Calculated properties

We ran r2SCAN on CdPb₄STe₄ (R3̄m) (-1.6% biaxial strain in the (0001) plane) (remark: without LO-TO splitting) and found that its highest phonon wavenumber at q = 0 (without LO–TO splitting) is 194 1/cm.
We ran HSE06 on In₃SbTe₂ (Immm) (at 2 GPa) and found that its softest optical mode frequency at q = 0 (negative if unstable) is 46.81 1/cm.
When SnCa₂O₄ (Pbam) (-1.5% biaxial strain in the (001) plane) is calculated with r2SCAN, the atomic volume is 12.7 A^3/atom. When unstrained SnCa2O4 (Pbam) is measured, the volume is 13.02 Å³/atom (diffraction).
We ran PBEsol on InNb₃ (Cmcm) and found that its λep is 0.437 and its mean free path of electrons at 300 K is 3.801 nm.
When Mg2Sc2S2Se3 (P-3m1) is calculated with r²SCAN+D3(BJ)-ATM, the hole eff. mass (directional harmonic avg.) is 0.726 mₑ.
We ran LDA on CoIrV (P6₃/mmc) and found that its atomic volume is 11.9 A^3/atom.
When Al₄InSb₃As₂ (R3m) is calculated with r²SCAN+SOC, the hole eff. mass (directional harmonic avg.) is 0.181 mₑ.
We ran PBEsol on Ag₇Co (Fmmm) and found that its DOS within ~0.4 eV of EF is 0.611 states/eV per atom, its Voigt–Reuss–Hill shear modulus is 39.32 GPa, its Young's modulus (Voigt–Reuss–Hill average) is 106.8 GPa, its highest spin magnetic moment among all atomic sites is 1.760 Bohr magnetons, its Poisson's ratio (Hill) is 0.358 and its polycrystalline longitudinal sound velocity is 4.096 km/s.
We ran revTPSS on NiRuW₂ (Pmm2) (-1% uniaxial strain along [001]) (remark: doubtful: the average over energy may be far from the value at the Fermi level itself, and can even change the other way) and found that its DOS within ~0.2 eV of EF is 0.894 states/eV per atom.
We ran r2SCAN on Na₂KCsS₂ (P4mm) and found that its electron band mass is 0.32 mₑ.
We ran PBEsol on SnNiSb (F4̄3m) and found that its formation energy from the elements is -0.15 eV per atom.
We ran PBEsol on CdCu₂SiS₄ (Pmn2₁) (at 5 GPa) (remark: doubtful) and found that its average high-frequency dielectric constant is 7.823 and its direction-averaged n(0) is 2.797.
When Au₂AsPO₈ (C2) is calculated with PBEsol, the polycrystalline longitudinal sound velocity is 2.865 km/s, the isotropic aggregate VS is 1.601 km/s and the Debye temperature from elastic constants is 214.8 K.
We ran r²SCAN+D3(BJ) on ZrTiGe (P4/nmm) and found that its atomic volume is 17.8 A^3/atom.
We ran SevenNet-l3i5 (machine-learned potential) on InGaSb₂Te₆ (Imm2) and found that its atomic volume is 31.2 A^3/atom.
We ran GFN1-xTB (tight binding) on In₅As₄Sb (R3m) (+0.75% uniaxial strain along [11-20]) and found that its atomic volume is 29.4 A^3/atom.
We ran HSE06 on InSc₂Ag (P4/mmm) (remark: doubtful: it includes the strain energy of another functional's geometry) and found that its formation energy from the elements is -0.42 eV per atom.
We ran PET-OMAD-S (machine-learned potential) on RuIr (Pmma) and found that its atomic volume is 13.7 A^3/atom.
We ran LDA on MgCdZn5Se7 (R3m) and found that its formation energy from the elements is -0.64 eV per atom.
When Ga₂Cu₂ScY (P3̄m1) is calculated with PBEsol, the resistivity–mean free path product in the basal plane is 16.75 10⁻¹⁶ Ω m², the ρ0 × λ (∥ c) is 14.20 10⁻¹⁶ Ω m², the Poisson's ratio (Hill) is 0.239, the polycrystalline longitudinal sound velocity is 5.301 km/s, the isotropic aggregate VS is 3.103 km/s and the Debye temperature from elastic constants is 395.8 K.
We ran PBEsol on NbZnLaBaO₆ (P1) and found that its softest optical mode frequency at q = 0 (negative if unstable) is 97.36 1/cm, its average high-frequency dielectric constant is 5.305 and its direction-averaged n(0) is 2.303.
When TiAl3-type InPd₃ (I4/mmm) is calculated with r2SCAN (remark: without LO-TO splitting), the highest phonon wavenumber at q = 0 (without LO–TO splitting) is 199 1/cm.
When MoNi2 (P6/mmm) is calculated with r2SCAN, the DOS within ~0.2 eV of EF is 0.829 states/eV per atom, the mean Fermi velocity ⟨vF⟩ is 4.203 10⁵ m/s, the Voigt–Reuss–Hill shear modulus is 98.94 GPa, the Young's modulus (Voigt–Reuss–Hill average) is 262.9 GPa, the elastic stiffness coefficient c11 is 422.6 GPa and the elastic stiffness coefficient c12 is 205.8 GPa.
When NbTaBi₂O₈ (P2) is calculated with PBEsol, the hole eff. mass (directional harmonic avg.) is 0.883 mₑ, the Voigt–Reuss–Hill shear modulus is 56.46 GPa, the Young's modulus (Voigt–Reuss–Hill average) is 148.0 GPa, the maximum zone-centre vibrational frequency of the computational cell is 744.1 1/cm, the ΔH_mix relative to BiNbO₄ (P2/c) and BiTaO₄ (P2/c) is 0.371 meV atom⁻¹ and the Poisson's ratio (Hill) is 0.311.
We ran HSE06 on Al₃InPAs₃ (P3m1) and found that its theoretical band gap Eg is 1.78 eV.
When Ge3Sn6C (R3m) is calculated with LDA, the theoretical band gap Eg is 0.00 eV.
We ran N12-SX on Al₃GaP₃As (Amm2) and found that its theoretical lowest direct band-gap energy E_dir is 2.212 eV.
We ran PET-OMat-S (machine-learned potential) on InMoZr₂ (P4/mmm) and found that its atomic volume is 20.7 A^3/atom.
We ran LDA on CuCsSe (Cmcm) (+2.4% uniaxial strain along [100]) and found that its strain energy is 1.325 meV atom⁻¹ and its uniaxial normal stress (compression negative) is 0.532 GPa.
When Co₄V₄SiGe₃ (P4̄3m) (at 4 GPa) is calculated with revM11, the theoretical band gap Eg is 5.84 eV.
We ran MACE-MPA-0 (machine-learned potential) on InAgMg₂S₄ (I4̄2m) (remark: without LO-TO splitting) and found that its highest phonon wavenumber at q = 0 (without LO–TO splitting) is 313 1/cm.
When CsH2I (Pmmn) (+2.4% biaxial strain in the (001) plane) is calculated with LDA, the atomic volume is 28.3 A^3/atom.